Calculated properties

| crystal | symmetry | system | theory | result | expt. |
|---|---|---|---|---|---|
| CoLi2GeS4 | Pc | - | DFT-HSE06 | cell length a 6.237 Å; unit-cell parameter b 6.556 Å; lattice parameter c 10.02 Å | - |
| Y-Co-In compound YCo2In | Pmma | Al_In, substituted fraction x = 1/8 | DFT-r2SCAN | cell length a 4.960 Å; unit-cell parameter b 4.019 Å; lattice parameter c 7.211 Å; avg. dopant–NN distance (4 neighbors) 2.608 Å; change in average atomic volume -1.000 % | - |
| Ba-Ca-Pt-Ga compound BaCaPt2Ga2 | C2/m | - | DFT-PBEsol | cell length a 7.654 Å; unit-cell parameter b 4.419 Å; lattice parameter c 8.093 Å; calculated density 8.579 g/cc; ⟨d_NN⟩ 2.787 Å; mean bond length at the Ca site for 12-fold coordination 3.043 Å | - |
| cadmium tin mercury telluride Cd3Sn4HgTe8 | C2/m | - | DFT-r2SCAN | cell length a 15.11 Å; unit-cell parameter b 8.843 Å; lattice parameter c 7.656 Å | - |
| TiSn3S7Te | P3m1 | Se substituting for S (site 2 of 7), 1 in 21 | r2SCAN+D3(BJ) | cell length a 3.654 Å; lattice parameter c 24.23 Å; avg. dopant–NN distance (3 neighbors) 2.672 Å; change in average atomic volume 0.729 % | - |
| sodium yttrium silver selenide NaY2AgSe4 | P2/m | Cd_Ag, substituted fraction x = 1/4 | DFT-r2SCAN | cell length a 7.197 Å; unit-cell parameter b 4.120 Å; lattice parameter c 7.116 Å; avg. dopant–NN distance (6 neighbors) 2.944 Å; change in average atomic volume 0.476 % | - |
| Ta-Ni-Ga compound TaNiGa | P31m | - | DFT-r2SCAN | cell length a 6.293 Å; lattice parameter c 3.687 Å | - |
| chalcopyrite copper gallium ditelluride | - | at a (001) biaxial strain of +2% | DFT-PBEsol | cell length a 6.104 Å; lattice parameter c 11.67 Å | unstrained CuGaTe2 (chalcopyrite, I-42d): a = 6.013, c = 11.92 Å |
| MgH2OCl2 | Pnma | - | DFT-r2SCAN | cell length a 8.849 Å; unit-cell parameter b 3.628 Å; lattice parameter c 11.32 Å | a = 8.899, b = 3.634, c = 11.398 Å (powder, on the paper's own axes) |
| Co-Ag-Al compound CoAgAl2 | P-3m1 | - | DFT-PBEsol | cell length a 2.823 Å; lattice parameter c 8.124 Å | - |
| kagome-staircase nickel orthovanadate | - | Nb_V, substituted fraction x = 1/4 | DFT-r2SCAN | cell length a 5.916 Å; unit-cell parameter b 11.46 Å; lattice parameter c 8.276 Å; avg. dopant–NN distance (4 neighbors) 1.858 Å; change in average atomic volume 2.492 % | - |
| CaPtF6 | R-3 | Sb substituting for Pt, 1 in 4 | DFT-r2SCAN | cell length a 5.285 Å; lattice parameter c 15.00 Å; avg. dopant–NN distance (6 neighbors) 2.031 Å; change in average atomic volume 3.290 % | - |
| cobalt nickel palladium antimonide CoNi2Pd4Sb | P4/mmm | - | DFT-r2SCAN | cell length a 3.895 Å; lattice parameter c 7.463 Å; calculated density 10.62 g/cc; ⟨d_NN⟩ 2.662 Å; mean bond length at the Ni site for 12-fold coordination 2.717 Å; mean bond length at the Pd site for 12-fold coordination 2.717 Å | - |
| barium molybdenum fluoride BaMoF6 | R-3 | vanadium incorporated on the molybdenum sublattice, substituted fraction x = 1/4 | DFT-r2SCAN | cell length a 6.343 Å; lattice parameter c 15.39 Å; avg. dopant–NN distance (6 neighbors) 1.851 Å; change in average atomic volume -4.945 % | - |
| lanthanum silver silicide LaAg2Si2 | I4/mmm | As_Si, substituted fraction x = 1/10 | DFT-r2SCAN | cell length a 4.322 Å; lattice parameter c 10.68 Å; avg. dopant–NN distance (5 neighbors) 2.708 Å; change in average atomic volume 0.839 % | - |
| GeSbTe3 | - | Pb_Sb in a sheet, substituted fraction x = 1/8 | DFT-r2SCAN | cell length a 4.147 Å; unit-cell parameter b 7.064 Å; geometric thickness (center to center of the outermost atoms) 7.399 Å; avg. dopant–NN distance (6 neighbors) 3.154 Å; per-atom area change ΔA/A_0 0.288 % | - |
| Co3GaAl3 | R-3m | - | DFT-r2SCAN | cell length a 7.960 Å; lattice parameter c 4.885 Å; calculated density 6.086 g/cc; ⟨d_NN⟩ 2.438 Å; mean bond length at the Al site for 6-fold coordination 2.439 Å | - |
| Ru-Co-Ni-Al compound Ru3CoNi2Al6 | Amm2 | - | DFT-r2SCAN | cell length a 2.969 Å; unit-cell parameter b 5.871 Å; lattice parameter c 17.21 Å | - |
| calcium lanthanum selenide CaLa3Se4 | Cmmm | I_Se (next to 2 Ca and 4 La), substituted fraction x = 1/16 | DFT-r2SCAN | cell length a 8.659 Å; unit-cell parameter b 12.19 Å; lattice parameter c 4.279 Å; avg. dopant–NN distance (6 neighbors) 3.213 Å; change in average atomic volume 1.151 % | - |
| magnesium aluminium oxide spinel | Fd-3m | Pb_Mg, substituted fraction x = 1/8 | DFT-HSE06 | cell length a 8.161 Å; avg. dopant–NN distance (4 neighbors) 2.203 Å; change in average atomic volume 3.103 % | - |
| Sn2SiGe2 | C2/m | - | DFT-r2SCAN | cell length a 6.694 Å; unit-cell parameter b 3.841 Å; lattice parameter c 8.874 Å; calculated density 6.182 g/cc; ⟨d_NN⟩ 2.721 Å; β (conventional cell) 104.7 deg | - |
| W2VCN2 | P3m1 | - | DFT-r2SCAN | cell length a 2.859 Å; lattice parameter c 8.337 Å | - |
| Ge3Si | R-3 | As_Si, substituted fraction x = 1/16 | DFT-r2SCAN | cell length a 9.729 Å; lattice parameter c 5.985 Å; avg. dopant–NN distance (4 neighbors) 2.504 Å; change in average atomic volume 0.469 % | - |
| rubidium silver cobalt chloride Rb2AgCoCl6 | Fm-3m | - | DFT-r2SCAN | cell length a 9.898 Å | - |